Computed values

AuCu in No. 141 by SevenNet-l3i5 (machine-learned potential) -> volume 15 Å³ per atom [experiment: AuCu (P4/mmm): volume = 14.39 Å³/atom (diffraction)]
half-Heusler GdPdSb by DFT-PBEsol -> crystallographic density Dx 9.103 g/cc, average nearest-neighbor distance 2.837 Å, cell parameter a 6.552 Å, average of the 4 shortest interatomic distances from the Gd site 2.837 Å
Pd₃TeS₅ in No. 8 by r2SCAN+D3(BJ) -> theoretical band gap 0.0 eV
B4P2AsSb in P-4m2 by PBE0 -> theoretical lowest direct bandgap 2.295 eV
TiCr₂ in No. 227, applied [001]–[110] shear of +3.38% by DFT-r2SCAN -> average nearest-neighbor distance 2.524 Å, minimum first-shell distance around Cr 2.384 Å, longest Cr–X distance (X = first-shell neighbor) 2.441 Å
Zr₃RuCd₂ in No. 123, lattice fixed to that of Ti₃RuCd₂ by r2SCAN-L -> density of states within about 0.2 eV of the Fermi energy 0.716 states/eV per atom
ordered Hf₀.₂₅Zr₀.₇₅O₂ in No. 1 by DFT-PBEsol -> Hill shear modulus 93.40 GPa, VRH Young's modulus 240.0 GPa, highest Γ-point phonon frequency of the simulation cell 741.4 cm^-1, ΔH_mix relative to HfO₂ (P21/c) and ZrO₂ (P21/c) 0.310 meV atom⁻¹, ν_VRH 0.285, aggregate compressional wave velocity VP 6.689 km s⁻¹
BaScSn in No. 129 by DFT-PBEsol -> K0 36 GPa